DFT results

trigonal Mo3 S3 Se5 W1 (space group P3m1), S_Se (q = 0) center (site 5 of 5), 36-atom simulation cell by LDA → calculated widest DOS gap near the Fermi level E_F 0.373 eV, calculated HOMO-LUMO energy gap ΔE_HL 0.373 eV
(010) orthorhombic Hf1 O4 Si1 surface (space group Cmmm), 6.5 Å slab by HSE06@PBE → E_vac − E_VBM 8.64 eV
trigonal CoAl₂ intermetallic (space group P3̄m1), Zn_Co center, with 12.5% zinc by PBE → length of lattice vector a 2.758 Å, lattice parameter c 13.07 Å, average nearest-neighbor distance at the 12-coordinate dopant site 2.675 Å, per-atom volume change ΔV/V_0 1.490 %
tetragonal Bi2 O2 Se1 (space group I4/mmm), V_Bi (q = 0) center, 25-atom simulation cell by LDA (remark: doubtful: the moment doesn't fit the electron count, so bands are partly filled on this k-mesh) → total magnetization of the cell 1.44 μ_B, maximum local spin moment 0.270 μ_B
(112̄0) trigonal C1 La1 Li3 Se1 surface (space group P3m1), 4.0 Å slab by PBEsol → calculated E_g 0.53 eV
TaMoS3Te (space group P3m1), neutral Te-on-Mo antisite, 24-atom cell by r2SCAN+D3(BJ)-ATM+SOC → mean density of states in a window of roughly ±0.4 eV centred on E_F 0.448 states/eV per atom
Hf3CN2 (space group I4/mmm) by r2SCAN → ΔE_f -1.69 eV/atom
rhombohedral W₃Mn intermetallic (space group R3̄m), (0001) surface plane, 4.5 Å slab by LDA → mean NN distance 2.413 Å, film thickness (nucleus to nucleus) 3.102 Å, shortest nearest-neighbor distance 2.265 Å
(010) orthorhombic Cd3 S1 Se2 surface (space group Cmc2₁), 11.0 Å slab by r2SCAN → E_vac − E_VBM 6.03 eV
(001) monoclinic Ge1 Ni2 Si1 surface (space group P2₁/m), 11.3 Å slab by rev-vdW-DF2 → mean density of states in a window of roughly ±0.2 eV centred on E_F 0.442 states/eV per atom
wurtzite AlP (space group P63mc) by WC → calculated smallest direct gap 2.329 eV; vs measured: AlP (F-43m): smallest direct gap = 3.6 eV (298 K)
monoclinic Ge1 In2 O7 Si1 (space group Cm) by MACE-MPA-0 (machine-learned potential) → atomic volume 12.9 Å³ per atom
(100) tetragonal Al2 As1 Sb1 surface (space group P4̄m2), 14.8 Å slab by HSEsol → calculated E_g 1.15 eV
monoclinic Hf1 O7 Si1 Y2 (space group Cm), V_O (q = 0) center (site 1 of 5), 33-atom simulation cell by PBEsol → calculated widest DOS gap near the Fermi level E_F 2.968 eV, calculated HOMO-LUMO energy gap ΔE_HL 1.621 eV
LaVN2F2 (space group Imma), (110) surface, 10.7 Å film by PBE (remark: doubtful: it includes the strain energy of another functional's geometry) → surface energy γ 0.50 J m-2
CdHgSSe (space group R3m) by PBEsol → length of lattice vector a 4.237 Å, lattice parameter c 20.72 Å, calculated density 6.557 g/cm3, mean NN distance 2.561 Å, shortest nearest-neighbor distance 2.527 Å
MnV (space group Pm-3m), In substituting for V, 1 in 16 by PBE → mean density of states in a window of roughly ±0.4 eV centred on E_F 0.554 states/eV per atom
LaYO3 (space group P3m1), (11-20) surface, 7.6 Å film by PBE0@PBE → conduction band minimum below the vacuum level 0.76 eV
SnGe3Si8 (space group P3m1), neutral Ge vacancy (site 1 of 3), 36-atom cell, from the pure elements by MACE-MPA-0 (machine-learned potential) → defect formation enthalpy ΔH_f 2.60 eV
TaRu3 (space group Pm-3m), neutral Ru vacancy, 32-atom cell by r2SCAN → mean density of states in a window of roughly ±0.4 eV centred on E_F 1.042 states/eV per atom
(010) orthorhombic F2 N2 Si1 Zr1 surface (space group Fdd2), 9.8 Å slab by HSE06@PBE → calculated smallest direct gap 4.229 eV
orthorhombic C1 Hf2 Si1 (space group Imm2), B_C center, 1 out of 8 by r2SCAN → mean density of states in a window of roughly ±0.4 eV centred on E_F 0.626 states/eV per atom
TiVSi4 (space group P2/c), (001) surface, 8.1 Å film by r2SCAN → E_vac − E_F 4.17 eV
monoclinic Ge3 N8 Si3 (space group C2), V_Si (q = 0) center (site 1 of 2), 28-atom simulation cell by PBE+D3 → total magnetization of the cell 4 μ_B, maximum local spin moment 0.630 μ_B
trigonal C1 Ge1 Si2 (space group P3m1), Al_Si center (4-fold site), 1 out of 18 by PET-MAD-S 1.6 (machine-learned potential) → energy of substitution -0.05 eV
HfTa3WC5 (space group Imm2) by PBE (remark: doubtful: it includes the strain energy of another functional's geometry) → mixing enthalpy with respect to Immm Ta₄WC₅ and Immm Hf₄WC₅ -13.27 meV atom⁻¹
(110) cubic SrF₂ surface (space group Fm3̄m), 12.2 Å slab by PBEsol → E_vac − E_VBM 6.53 eV; vs measured: SrF2 (Fm-3m): ionisation energy = 10.96 eV (printed as work function, Fermi energy plus half the gap)
rhombohedral PbBr₂ (lead bromide) (space group R3̄m), sheet, 3-layer by HSE06@PBE → calculated smallest direct gap 3.491 eV; vs measured: bulk PbBr2 (Pnma): band gap = 4.1 eV (8 K, two-photon excitation spectroscopy)
(010) monoclinic Al1 As2 Ga3 P2 surface (space group Cm), 9.9 Å slab by PBEsol+D3 → E_vac − E_VBM 5.17 eV
beta-Sn₃N₄ by PBEsol → atomic volume 16.5 Å³ per atom
Cr2TiS4 (space group C2/m), (001) surface, 10.6 Å film by r2SCAN+rVV10 → net magnetization 0.85 μB/atom
Ge1 Si1 W1, (001) film, thickness ≈ 12 Å, indexed as {101} in the underlying tetragonal cell, Ti substituted for the outermost Ge by LDA → E_vac − E_F 3.57 eV